First-principles data

ε-CoSi | r2SCAN, quasi-harmonic to first order | r2SCAN-calculated average linear thermal expansivity at room temperature 8.7 ppm/°C | linear thermal expansivity α averaged from 300 K to 1000 K using the r2SCAN meta-GGA 9.8 ppm/°C | mode-averaged Grüneisen parameter at room temperature calculated with the r²SCAN functional 1.86 | constant-volume thermal pressure coefficient at room temperature from the r2SCAN functional 6.20 MPa/K; vs expt.: linear thermal expansion coefficient 9.8 10⁻⁶/K (300 K, dilatometry)
RuP₂S₂ (Cmce), temperature: 300 | Boltzmann equation in PET-MAD, on a structure that the potential relaxed and DFT didn't | proportion of lattice thermal conductivity due to interband phonon tunnelling at room temperature (Boltzmann transport, machine-learned interatomic potential) 1 % | τ_4ph⁻¹/τ_tot⁻¹ for heat-carrying phonons at room temperature (machine-learned potential, Boltzmann equation) 2 % | thermal-conductivity-weighted median phonon mean free path at room temperature from the BTE with a machine-learning interatomic potential 75.5 nm